Computed values

formula; space group; case; experiment; theory; remark; result
Co2AuAgSr2Si4; C222, #21; -; -; r²SCAN; -; "DOS near EF (about ±0.2 eV) 0.389 states/eV per atom; electron spin polarization in an energy window around EF -8.83 %; largest on-site spin moment 1.602 μ_B"
delta-yttrium(II) hydride; -; -; volume = 12.02 Å³/atom (diffraction); MACE-MPA-0 (machine-learned potential); -; volume per atom 12 A^3/atom
Ca6Se3O2; C2/m, #12; +0.5% isotropic strain within the (001) plane; -; PET-MAD-S 1.6 (machine-learned potential); without LO-TO splitting; ω_max(Γ) 307 cm-1
Pb3Sn3Si2; P3m1, #156; -0.5% isotropic strain within the (0001) plane; -; HSE; -; computed energy gap 0.0 eV
TaNiCu; P-6m2; -; -; r2SCAN+rVV10; -; volume per atom 13 A^3/atom
Pt3TeSSe4; P3m1, #156; -1% isotropic strain within the (0001) plane; -; HSE06+D3(BJ); doubtful: it relaxed to a cell whose proportions differ from the given one's by over 8%; "DOS near EF (about ±0.2 eV) 0.202 states/eV per atom; E(ε) − E(0) 2.436 meV per atom; half-trace of the in-plane stress tensor (compression negative) -2.130 GPa"
BiYCsH; P3m1, #156; in the unit cell of CsInBiH; -; r2SCAN+D3(BJ)-ATM; -; static dielectric constant κ 8
Cu2Ta2Si2AsP; P4mm, #99; in the unit cell of Zr2Cu2Si2AsP; -; HSE; -; computed energy gap 0.0 eV
RuTaWV; F-43m, #216; -; -; PET-OMAD-S (machine-learned potential); -; "Hill shear modulus 102.3 GPa; Young's modulus E in the Hill approximation 269.5 GPa; elastic tensor component C11 379.8 GPa; elastic tensor component C12 178.2 GPa; elastic tensor component C44 103.3 GPa; Poisson's ratio (Hill) 0.317"
AlCaAgTe3; P1, #1; -; -; HSE; -; computed energy gap 1.9 eV
ZnMg5O6; P2/m, #10; -; -; GGA-PBEsol; without LO-TO splitting; ω_max(Γ) 627 cm-1
CoLaP; I41md, #109; -; -; PET-OMat-S (machine-learned potential); -; volume per atom 19 A^3/atom